Calculated properties

formula & symmetry & case & functional & remark & result & measured \\
\hline
PbMg$_{15}$Se$_8$S$_8$ & Fmm2 & - & r²SCANh & - & calculated band gap 2.8 eV & - \\
dimolybdenum pentoxide & P4/n & - & r²SCAN+U & - & B$_0$ 34 GPa & - \\
ordered GeTe$_{0.75}$Se$_{0.25}$ & P2/c & - & DFT-HSE06 & - & p-type Fermi surface complexity factor calculated with the HSE06 hybrid functional 2.7; smallest principal hole effective mass (HSE06) 0.06 m_0; m$_h$* in the heaviest direction (HSE06) 0.36 m_0; HSE06 minimum direct VB1–VB2 splitting near the VBM 0.04 eV; assured N$_v$*K* for holes (HSE06) 2.7; assured hole density-of-states effective mass (HSE06) 0.19 m_0 & - \\
ordered ZnGeAs$_{0.5}$P$_{1.5}$ & C2 & - & DFT-r2SCAN & - & total (electronic + ionic) dielectric constant ε$_0$ for screening of a point charge 12.8 & - \\
CaMo$_2$O$_7$ & P2$_1$ & P$_{\mathrm{Mo}}$ & the study of a defect (r²SCAN, against HSE06's band edges) & - & defect formation energy E$_f$ (E$_F$ at midgap, most favorable chemical potentials) 0.51 eV & - \\
Ti2CN & R-3m & - & DFT-r2SCAN & - & surface energy for the energetically favored orientation and termination 1.57 J/m²; WF of the most easily formed facet in its most stable termination 3.41 eV & - \\
Ga4SnS7 & Pc & - & DD-r²SCANH with spin-orbit coupling & - & calculated band gap 3.8 eV & band gap = 3.1 eV \\
CaPd$_4$Si$_2$(110) slab & P4$_2$/mnm & - & DFT-r2SCAN & - & surface energy per unit area 1.4 J/m² & - \\
CsCl-type CsI & Pm-3m & no spin & DFT-r2SCAN & - & mass per unit volume 4.40 g/cm3; cohesive energy per atom 2.75 eV/atom & CsI (CsCl type, Pm-3m): density = 4.51 g/cm³; CsI (bcc, Pm-3m): cohesive energy = 2.67 eV per atom \\
Bi$_4$CdTe$_7$ & P$\bar{3}$m1 & - & DFT-HSE06 & - & calculated minimum direct band gap 0.95 eV; calculated E$_{gap}$ with SO coupling 0.07 eV & - \\
Cu2HgSnTeSe3 & Cm & - & r²SCAN+rVV10 & - & B$_0$ 60 GPa & - \\
Al$_{16}$Ti$_7$OsO$_{40}$ & Fmm2 & - & DFT-r2SCAN & the magnetic order is undecided & magnetization M 0.0 Bohr magnetons per atom & - \\
Suzuki phase Li$_6$MgBr$_8$ & - & - & r²SCAN+rVV10 & - & cell volume per atom 22 Å3/atom & - \\
silver chromium diselenide(10$\bar{1}$7) slab & R3m & - & DFT-r2SCAN & - & surface energy per unit area 0.5 J/m² & - \\
Os$_3$Pt & I4/mmm & - & DFT-r2SCAN & - & mass per unit volume 22.26 g/cm3; energy above the convex hull of competing phases 206 meV per atom; cohesive energy per atom 7.30 eV/atom; DOS(E$_F$) 0.86 per eV per atom & - \\
Mg$_2$Ga$_2$S$_5$ & P$\bar{3}$m1 & - & HSE06+D3 & - & cell volume per atom 19 Å3/atom & - \\
BaRu2O6 & P-31m & - & DFT-r2SCAN & - & calculated minimum direct band gap 0.99 eV & - \\
Zr$_2$CuAs(012) slab & P2$_1$/m & - & DFT-r2SCAN & - & surface energy per unit area 1.5 J/m² & - \\
TeSe$_6$Cl$_2$ & C2/c & - & DFT-HSE06 & - & calculated minimum direct band gap 2.45 eV; calculated E$_{gap}$ with SO coupling 2.35 eV & - \\
TiVC(101) slab & I$\bar{4}$2d & - & DFT-PBEsol & - & surface energy per unit area 2.9 J/m² & - \\
AgAuSc2O4 & P-3m1 & - & DFT-r2SCAN & - & calculated band gap 1.7 eV & - \\
CdSnSbAs & Cc & - & r²SCAN+rVV10 & - & mass per unit volume 5.72 g/cm3; energy above the convex hull of competing phases 9 meV per atom; cohesive energy per atom 2.77 eV/atom & - \\
orthorhombic calcium hafnium oxide & - & - & DFT-r2SCAN & - & fixed-lattice temperature coefficient of the bandgap dE_g/dT around 300 K using r2SCAN phonons -0.534 meV/K & - \\
Ca$_4$ZnO$_5$ & R$\bar{3}$m & - & DD-r²SCANH with spin-orbit coupling & - & excess of the smallest direct bandgap over the fundamental bandgap at the DD-r2SCANH level 0.07 eV & - \\
CaZn$_2$(10$\bar{1}$2) slab & P6$_3$/mmc & - & DFT-r2SCAN & - & workfunction 2.8 eV & - \\
YMgFe$_4$(110) slab & F$\bar{4}$3m & - & DFT-r2SCAN & - & workfunction 3.6 eV & - \\
CaV$_3$O$_8$ & C2/m & - & harmonic phonons (r²SCAN, with PBEsol+U's Born charges) & - & softest optical mode frequency at the Γ point (r2SCAN, negative for an unstable mode) 86 cm⁻¹; max. phonon frequency at q = 0 (r2SCAN, without NAC) 975 cm⁻¹; softest cell-doubling zone-boundary phonon in r2SCAN (imaginary frequencies given as negative) -36 cm⁻¹; softest unstable phonon frequency calculated with the r2SCAN functional (negative, or 0 if there is none) -36 cm⁻¹; highest lattice vibrational frequency from the r2SCAN meta-GGA 1007 cm⁻¹ & - \\
YTi$_4$N$_6$ & C2/m & neutral V$_{\mathrm{N}}$, N-rich & DFT-r2SCAN & - & ΔE$_f$ 1.9 eV & - \\
CaMn2F6 & P-31m & - & r²SCAN+rVV10 & the magnetic order is undecided & magnetization M 1.1 Bohr magnetons per atom & - \\
CoAs2 & P21/c & - & r²SCAN+rVV10, without spin-orbit coupling, averaged at 300 K, over all directions & - & avg. m$_h$* 0.56 m_0 & - \\
CuNi$_3$O$_4$ & Cmmm & - & r²SCAN+U+rVV10 & - & B$_0$ 202 GPa & - \\
CsSnS$_3$ & P$\bar{1}$ & - & DFT-r2SCAN & - & ε$_{elec}$ from r2SCAN 4.35 & - \\